{"compound": "hexagonal CaRhAl", "space_group": "P-62m, #189", "method": "r2SCAN+SOC", "mean density of states in a window of roughly ±0.2 eV centred on EF [states/eV per atom]": 0.421}
{"compound": "Sc2SnSe", "space_group": "R-3m", "method": "DFT (PBEsol)", "mean density of states in a window of roughly ±0.2 eV centred on EF [states/eV per atom]": 0.705, "average band velocity magnitude at EF [10⁵ m/s]": 3.146, "direction-averaged ωp [eV]": 3.237, "ab-plane unscreened plasma frequency [eV]": 3.526, "bare c-axis plasma frequency ωp,c [eV]": 2.564, "directionally averaged resistivity–mean free path product [10⁻¹⁶ Ω m²]": 17.84}
{"compound": "orthorhombic SrCaIr2Fe2Ge4", "space_group": "C222, #21", "method": "DFT (PBEsol)", "mean density of states in a window of roughly ±0.2 eV centred on EF [states/eV per atom]": 0.697, "electron spin polarization in an energy window around EF [%]": -50.72, "largest single-site spin moment (m_max) [μB]": 0.847}
{"compound": "orthorhombic Hf4PtZn", "space_group": "Cmmm, #65", "method": "HISS", "mean density of states in a window of roughly ±0.2 eV centred on EF [states/eV per atom]": 0.455}
{"compound": "CoPdSn2", "space_group": "P-3m1", "system": "on the lattice of CoCuSn2", "method": "DFT (PBEsol)", "mean density of states in a window of roughly ±0.2 eV centred on EF [states/eV per atom]": 0.582, "average band velocity magnitude at EF [10⁵ m/s]": 5.872, "direction-averaged ωp [eV]": 6.097, "ab-plane unscreened plasma frequency [eV]": 6.883, "bare c-axis plasma frequency ωp,c [eV]": 4.097, "directionally averaged resistivity–mean free path product [10⁻¹⁶ Ω m²]": 8.977}
{"compound": "orthorhombic WRu3", "space_group": "Pmm2, #25", "method": "DFT (PBEsol)", "mean density of states in a window of roughly ±0.2 eV centred on EF [states/eV per atom]": 0.859, "average band velocity magnitude at EF [10⁵ m/s]": 4.516, "Hill shear modulus [GPa]": 182.5, "E_Hill [GPa]": 463.8, "direction-averaged ωp [eV]": 6.583, "directionally averaged resistivity–mean free path product [10⁻¹⁶ Ω m²]": 6.181}
{"compound": "MnP-type NiSi", "system": "under uniaxial strain of -1% in the [100] direction", "method": "DFT (PBEsol)", "mean density of states in a window of roughly ±0.2 eV centred on EF [states/eV per atom]": 0.237, "strain energy [meV atom⁻¹]": 0.585, "uniaxial tensile stress (negative in compression) [GPa]": -1.545}
{"compound": "orthorhombic Zr2HfN3", "space_group": "Immm, #71", "method": "DFT (PBEsol)", "mean density of states in a window of roughly ±0.2 eV centred on EF [states/eV per atom]": 0.318, "Hill shear modulus [GPa]": 162.7, "E_Hill [GPa]": 407.4, "direction-averaged ωp [eV]": 8.367, "directionally averaged resistivity–mean free path product [10⁻¹⁶ Ω m²]": 6.996, "Poisson's ratio (Hill)": 0.252}
{"compound": "La3CaAu", "space_group": "Pm-3m", "method": "r2SCAN meta-GGA", "mean density of states in a window of roughly ±0.2 eV centred on EF [states/eV per atom]": 2.533, "direction-averaged ωp [eV]": 2.754, "directionally averaged resistivity–mean free path product [10⁻¹⁶ Ω m²]": 12.07}
{"compound": "monoclinic Ca2HfZrSb4", "space_group": "P2/m, #10", "method": "LAK", "mean density of states in a window of roughly ±0.2 eV centred on EF [states/eV per atom]": 0.176}
{"compound": "L10 NiFe", "system": "+1.5% (110) biaxial strain", "method": "vdW-DF2", "mean density of states in a window of roughly ±0.2 eV centred on EF [states/eV per atom]": 0.707, "electron spin polarization in an energy window around EF [%]": -49.33, "largest single-site spin moment (m_max) [μB]": 2.659, "strain energy [meV atom⁻¹]": 2.609, "average in-plane stress (tensile positive) [GPa]": 2.237, "measured": "unstrained NiFe (alloy, Fm-3m): ordered moment = 2.6 μB (for Fe, neutron diffuse scattering)"}
{"compound": "orthorhombic Sr2Au", "space_group": "Pnnm, #58", "method": "r2SCAN+SOC", "mean density of states in a window of roughly ±0.2 eV centred on EF [states/eV per atom]": 0.599}
{"compound": "tetragonal CuPdAs", "space_group": "P4/nmm, #129", "system": "lattice parameters set to RhPdAs values", "method": "HISS", "mean density of states in a window of roughly ±0.2 eV centred on EF [states/eV per atom]": 0.347}
{"compound": "orthorhombic In3Al2NSb4", "space_group": "Imm2, #44", "method": "r2SCAN+rVV10", "mean density of states in a window of roughly ±0.2 eV centred on EF [states/eV per atom]": 0.066}
{"compound": "TiAu4", "space_group": "I4/m", "system": "+0.75% uniaxial strain along [100]", "method": "r2SCAN-L", "mean density of states in a window of roughly ±0.2 eV centred on EF [states/eV per atom]": 0.731, "strain energy [meV atom⁻¹]": 0.212, "uniaxial tensile stress (negative in compression) [GPa]": 0.527}
{"compound": "monoclinic TaTiGe2Si2", "space_group": "C2, #5", "system": "lattice parameters set to ZrTiGe2Si2 values", "method": "rSCAN", "mean density of states in a window of roughly ±0.2 eV centred on EF [states/eV per atom]": 0.329}
{"compound": "monoclinic GeSi3", "space_group": "Cc, #9", "system": "under uniaxial strain of +1.5% in the [100] direction", "method": "DFT (PBEsol)", "mean density of states in a window of roughly ±0.2 eV centred on EF [states/eV per atom]": 0.150, "strain energy [meV atom⁻¹]": 1.767, "uniaxial tensile stress (negative in compression) [GPa]": 2.009}
{"compound": "IrSnTe4", "space_group": "C2/m", "system": "+4.5% uniaxial strain along [001], other dimensions held", "method": "HSE06 hybrid DFT", "mean density of states in a window of roughly ±0.2 eV centred on EF [states/eV per atom]": 0.366, "strain energy [meV atom⁻¹]": 21.03, "uniaxial tensile stress (negative in compression) [GPa]": 5.136}
{"compound": "tetragonal Sb2Al3P5", "space_group": "I-4m2, #119", "system": "under an applied pressure of 3 GPa", "method": "SCAN", "mean density of states in a window of roughly ±0.2 eV centred on EF [states/eV per atom]": 0.145}
{"compound": "tetragonal AgMgSn", "space_group": "I4mm, #107", "method": "WC", "remark": "doubtful", "mean density of states in a window of roughly ±0.2 eV centred on EF [states/eV per atom]": 0.366, "average band velocity magnitude at EF [10⁵ m/s]": 10.36}
{"compound": "L12 ZrRh3", "space_group": "Pm-3m, #221", "system": "+3.6% (111) biaxial strain", "method": "r2SCAN-L", "mean density of states in a window of roughly ±0.2 eV centred on EF [states/eV per atom]": 0.981, "average band velocity magnitude at EF [10⁵ m/s]": 3.996, "strain energy [meV atom⁻¹]": 48.47, "average in-plane stress (tensile positive) [GPa]": 12.97}
{"compound": "trigonal CV2", "space_group": "P-3m1, #164", "method": "N12-SX", "mean density of states in a window of roughly ±0.2 eV centred on EF [states/eV per atom]": 0.322, "average band velocity magnitude at EF [10⁵ m/s]": 3.088}
{"compound": "tetragonal LaSc5Al4", "space_group": "P4/mmm, #123", "method": "HSE06 hybrid DFT", "mean density of states in a window of roughly ±0.2 eV centred on EF [states/eV per atom]": 0.432}
{"compound": "rocksalt NbC", "space_group": "Fm-3m, #225", "system": "under +3.6% shear between [110] and [001]", "method": "vdW-DF3-opt1", "mean density of states in a window of roughly ±0.2 eV centred on EF [states/eV per atom]": 0.369, "average band velocity magnitude at EF [10⁵ m/s]": 7.892, "strain energy [meV atom⁻¹]": 7.520, "shearing stress [GPa]": 6.171}